| Crystal | Space group | Method | Remark | Result | observed |
|---|---|---|---|---|---|
| BaPb₄S₅ | R-3m, No. 166 | r2SCAN+rVV10 | - | V/N 27.4 Å³ per atom | - |
| LiVIrGa | F-43m, No. 216 | r2SCAN+rVV10 | - | V/N 13.0 Å³ per atom | - |
| Ga₂SeS | P6₃mc, No. 186 | HSE06 | - | calculated minimum direct band gap 2.05 eV | - |
| CuZn₂GaTe₄ | I-42m, No. 121 | the Wannier-Mott model (on r2SCAN's masses and permittivity) | - | Wannier exciton Bohr radius a_X 72.7 Å; exciton binding energy in the hydrogenic Wannier model 0.011 eV | - |
| MgIr4Al3 | Cmmm | r2SCAN | - | room-temperature resistivity 1.6 μΩ·cm | - |
| Rb₄HfS₄ | I-42m, No. 121 | r2SCAN+rVV10 | - | net magnetic moment μ 0.00 μB/atom | - |
| BaAgO₂ | Ama2, No. 40 | r2SCAN | - | enthalpy of formation -1.57 eV per atom | - |
| Sc2Ni2Sn | P4/mbm | r2SCAN+rVV10, for the best-conducting or the mean polarisation | above a zero of ε1 at 2.24 eV that is too damped to count | ħω_p of the lowest plasmon (most conductive polarisation or polarisation average) 14.83 eV | - |
| ZrGe | Cmcm, No. 63 | r2SCAN | - | enthalpy of formation -0.83 eV per atom | - |
| TlBaBiCl₆ | P3, No. 143 | r2SCAN+rVV10 | - | V/N 28.1 Å³ per atom | - |
| SrIn₂O₄ | Fd-3m, No. 227 | r2SCAN | - | V/N 15.2 Å³ per atom | SrIn2O4 (Pnma): volume 13.10 Å³/atom (diffraction) |
| LiPCl6 | R-3 | time-dependent LDA | - | main EELS peak energy (TDDFT) 22.5 eV | - |